DFT results

1. B2 RbCl, +1% biaxial strain in the (110) plane: PET-OMat-S (machine-learned potential) average volume per atom 32.5 A^3/atom [experiment: unstrained RbCl (Fm-3m): volume = 35.63 Å³/atom (diffraction)]
2. hexagonal GeSb4Te7 in P-3m1: rev-vdW-DF2 average volume per atom 31.6 A^3/atom
3. Nb<sub>4</sub>Se<sub>3</sub> in R-3m: PBE average volume per atom 18.9 A^3/atom
4. TiO<sub>2</sub> in P6<sub>4</sub>22: MACE-MPA-0+D3(BJ) (machine-learned potential) average volume per atom 20.0 A^3/atom [experiment: TiO2 (P42/mnm): volume = 10.41 Å³/atom (diffraction)]